GLLB-SC gives C7H3IN4 (space group P2_1, #4) (4.5 GPa) a hole effective mass (harmonic mean over directions) of 0.968 m₀. r2SCAN gives Cr3B4 (space group Immm, #71) a cell parameter a of 2.897 Å, a b-axis lattice constant of 2.924 Å, a lattice parameter c of 12.97 Å, a ρ of 6.023 g/cm3 and an avg. NN distance r_NN of 1.916 Å. As measured, it has a = 2.949, b = 2.992 Å (powder, X-ray diffraction, on the paper's own axes) and a density of 5.76 g/cm³ (theoretical density). r2SCAN-L gives Ni2B (space group P6_3/mmc, #194) a mean atomic volume of 9 Å³/atom. As measured, Ni2B (I4/mcm) has a volume of 8.82 Å³/atom (diffraction). r2SCAN+D3(BJ) gives In2GeTe (space group I-42d) a formation enthalpy of -0.2 eV/atom.